Crystal; Symmetry; Case; Theory; Remark; Result; measured
ordered Nb0.8Ta0.2C; I4/m, No. 87; -; PET-OMAD-S (machine-learned potential); -; volume per atom 11.0 Å3/atom; -
ordered Ga2S0.5Te2.5; C2/m, No. 12; -; HISS; -; density of states N(E) averaged over approximately EF ± 0.2 eV 0.301 states/eV per atom; -
Pt3Ni3Ge4; Cm; -; r2SCAN; -; "lattice constant a 11.84 angstrom; lattice constant b 3.384 angstrom; lattice constant c 7.280 angstrom; calculated density 11.98 g/cm3; nearest-neighbor distance averaged over all atoms 2.440 angstrom; angle β between the conventional lattice vectors a and c 90.71 °"; -
Ti2WTa3C6; P-3m1, No. 164; -; LDA; doubtful: it includes the strain energy of another functional's geometry; formation energy per atom -0.65 eV per atom; -
Ni12Hf2Si7; P-3, No. 147; -; HSE06; doubtful: it includes the strain energy of another functional's geometry; formation energy per atom -0.66 eV per atom; -
delafossite CuScO2; R-3m, No. 166; -; CHGNet 0.3.0 (machine-learned potential); -; volume per atom 13.0 Å3/atom; volume = 12.75 Å³/atom (diffraction)
C32H16O6; P21/c; -; r2SCAN+D3(BJ); -; volume per atom 10.0 Å3/atom; volume = 10.56 Å³/atom (diffraction)
MoTaN2; P-3m1, No. 164; -; PBEsol; -; density of states N(E) averaged over approximately EF ± 0.4 eV 0.366 states/eV per atom; -
Na2TeO4; I4/mmm, No. 139; -; r2SCAN; -; calculated direct gap Eg,dir 2.664 eV; -
Ru2CoSb; Fm-3m, No. 225; -; r2SCAN-L; -; "density of states N(E) averaged over approximately EF ± 0.2 eV 0.992 states/eV per atom; mean Fermi speed 2.320 10⁵ m/s; spin polarization near EF 10.35 %; maximum local spin moment 1.748 Bohr magnetons"; -
CuBaO2; Cmmm, No. 65; +0.8% uniaxial strain parallel to [010]; PBEsol+DMFT; -; "largest local d moment surviving at long times in the paramagnet 0.791 Bohr magnetons; maximum short-time (τ = 0) d-shell moment 0.920 Bohr magnetons"; -
Mg2SrSb2O8; R-3, No. 148; (0001)-plane biaxial strain: +1.5%; HSE06; -; volume per atom 13.7 Å3/atom; -
ordered Na2AgI2.5Cl0.5; C2/m, No. 12; -; r2SCAN; -; me* 0.29 m_e; -
CaLaPt2Ni6B2; P6/mmm; -; r2SCAN; -; "optical reflectivity at a wavelength of 589 nm 54.74 %; 589 nm refractive index 3.307; extinction coefficient k at 589 nm 3.268; 193 nm refractive index 1.373; extinction coefficient k at 193 nm 1.805"; -
CdS; R3m; -3% uniaxial strain along [1-100]; Stillinger-Weber (force field); -; volume per atom 24.4 Å3/atom; unstrained CdS (F-43m): volume = 24.81 Å³/atom (diffraction)
NbLuSe4; C2/c, No. 15; (001)-plane biaxial strain: +0.5%; r2SCAN; -; "elastic strain energy 0.244 meV atom⁻¹; mean biaxial stress (tension positive) 0.438 GPa"; -
MnTaNb; P3m1; on the lattice of TiTaNb; PBEsol; -; "density of states N(E) averaged over approximately EF ± 0.2 eV 0.860 states/eV per atom; mean Fermi speed 4.043 10⁵ m/s; modulus of rigidity (Hill average) 45.70 GPa; VRH Young's modulus 122.1 GPa; c11 165.5 GPa; c12 90.50 GPa"; -
HfGeN2O; Cc; -1.5% biaxial strain in the (001) plane, other dimensions held; TASK; -; calculated direct gap Eg,dir 5.297 eV; -
Sr2Mg2ZnHg3Si4; Cm; on the lattice of Sr2Mg2ZnCu3Si4; r2SCAN; -; elastic Debye temperature θD 317.7 K; -
La3Pd2O7; I4/mmm; -; r2SCAN; -; volume per atom 13.8 Å3/atom; -
CuSrO6I; P-31c, No. 163; (0001)-plane biaxial strain: -3%; PET-OMat-S (machine-learned potential); -; "elastic strain energy 17.12 meV atom⁻¹; mean biaxial stress (tension positive) -6.702 GPa"; -
Cu2NiTi; P21/m, No. 11; -; PBEsol; -; formation energy per atom -0.16 eV per atom; -
Bi2Se3; P31c, No. 159; under biaxial strain of +2% in the (10-10) plane, other dimensions fixed; PBEsol+D3(BJ); -; me* 0.27 m_e; unstrained Bi2Se3 (trigonal, R-3m): electron mass = 0.15 m_e (density-of-states)
LaF2I; R-3m, No. 166; (0001)-plane biaxial strain: -1.5%; PBEsol+D3; -; calculated bandgap energy 2.86 eV; -